DFT results

With r2SCAN, we obtain for Ca2FP (#156) an atomic volume of 23.9 Å^3/atom. With r2SCAN+rVV10, we obtain for scandium telluride (Sc5Te6) (#12) an atomic volume of 26.9 Å^3/atom. Calculations on Zr10Sn3Bi3 (P-62m) with r2SCAN+rVV10 yield an atomic volume of 23.0 Å^3/atom. Calculations on hexagonal lithium peroxide (#194) with r2SCAN yield an atomic volume of 8.0 Å^3/atom. Measurements on it find a volume of 8.47 Å³/atom (diffraction). Calculations on ClN3Sr (#11) with r2SCAN yield an atomic volume of 17.0 Å^3/atom. With r2SCAN, we obtain for iron palladium antimonide (FePdSb6) (#201) an atomic volume of 24.6 Å^3/atom. With PBEsol, we obtain for strontium bismuth oxide (SrBi2O6) (#162) an atomic volume of 16.0 Å^3/atom. In the lab, it shows a volume of 15.77 Å³/atom (diffraction). Calculations on titanium aluminum carbide (Ti24Al8C31) (#123) (spin-unpolarized) with r2SCAN yield an atomic volume of 10.2 Å^3/atom. Calculations on B15InNi8O32 (#1) with r2SCAN+U yield an atomic volume of 8.0 Å^3/atom. With r2SCAN, we obtain for LiMg3Rh2 intermetallic (#164) an atomic volume of 15.5 Å^3/atom. With r2SCAN, we obtain for rhodium tin antimonide (Rh4SnSb3) (#6) an atomic volume of 18.5 Å^3/atom. Calculations on magnesium zinc selenide (Mg26ZnSe27) (#225) with B3LYP yield an atomic volume of 21.1 Å^3/atom. Calculations on thallium barium oxide (Tl2Ba3O6) (#139) with r2SCAN+rVV10 yield an atomic volume of 18.2 Å^3/atom. With r2SCAN, we obtain for SrNiIn4 (Pmma) an atomic volume of 23.9 Å^3/atom. Calculations on magnesium beryllium selenide (MgBe2Se3) (#9) with r2SCAN+rVV10 yield an atomic volume of 19.8 Å^3/atom. Calculations on YAg2Al3 intermetallic (#191) with r2SCAN yield an atomic volume of 18.6 Å^3/atom. With HSE06, we obtain for KBiW2O8 (C2/c) an atomic volume of 13.9 Å^3/atom. With r2SCAN, we obtain for ZrCuSiAs-type AsLaOZn an atomic volume of 19.1 Å^3/atom. Calculations on BaCClNS (#11) with HSEsol yield an atomic volume of 22.6 Å^3/atom. When it is measured, the volume is 23.32 Å³/atom (diffraction). Calculations on AsSb3Se6 (#11) with HSE06+D3 yield an atomic volume of 25.9 Å^3/atom. Calculations on scandium titanium nitride (ScTiN2) (#166) with r2SCAN yield an atomic volume of 10.3 Å^3/atom. With r2SCAN+rVV10, we obtain for perovskite strontium stannate (#62) an atomic volume of 13.2 Å^3/atom. In experiments on it, the volume is 13.07 Å³/atom (diffraction). Calculations on AgO6PtTe (#15) with r2SCAN yield an atomic volume of 12.6 Å^3/atom. Calculations on Tb16WP15 (Im-3m) with r2SCAN yield an atomic volume of 23.3 Å^3/atom.